First-principles data

- W5Nb in P4/mmm: r²SCAN V/N 16.2 Å^3/atom
- Cu5SiSn in P4/mmm: r²SCAN V/N 13.9 Å^3/atom
- Al3MoTi2 in Cmmm: r²SCAN V/N 15.6 Å^3/atom
- CuScSeTe in R3m, -1.5% uniaxial strain along [11-20]: MACE-MPA-0 (machine-learned potential) V/N 27.3 Å^3/atom
- ordered Sn0.25Si0.75Se2 in C2: HSE06 V/N 28.4 Å^3/atom
- ordered Mg0.5Cd0.25Zn0.25Te in Pm: r²SCAN V/N 32.7 Å^3/atom
- W3GaC2 in P63/mmc: SevenNet-0 (machine-learned potential) (remark: doubtful: it relaxed to a cell whose proportions differ from the given one's by over 8%) V/N 12.6 Å^3/atom
- Al5Cu2Ni2Rh in P4mm, biaxial ε∥ = -0.5%, (001) plane: GGA-PBEsol V/N 12.4 Å^3/atom
- GeO4Sr2 in Fddd, uniaxial strain ε = +0.8% along [100]: PET-OMAD-S+D3(BJ) (machine-learned potential) V/N 15.5 Å^3/atom
- As2Pt4Sb2Zr3 in I-42m: MACE-MPA-0 (machine-learned potential) V/N 22.2 Å^3/atom
- Na2TeCl4Br2 in I4/mmm: r²SCAN V/N 29.4 Å^3/atom
- Hg3Zn2S5 in I-4m2, +1% uniaxial strain along [001]: PET-OMat-S (machine-learned potential) V/N 24.1 Å^3/atom
- C16H30Si2 in P-1: rVV10 (remark: doubtful: two programs disagree under rVV10) V/N 9.0 Å^3/atom; vs lab value: volume 9.78 Å³/atom (178 K, diffraction)
- Au8Ni in I4/mmm, uniaxial strain ε = -1% along [100]: GGA-PBEsol V/N 16.3 Å^3/atom
- Y6As2SbBi3 in C2/m: GGA-PBEsol V/N 27.7 Å^3/atom
- Ru5InAl4 in P4/mmm: PET-OMAD-S (machine-learned potential) V/N 13.8 Å^3/atom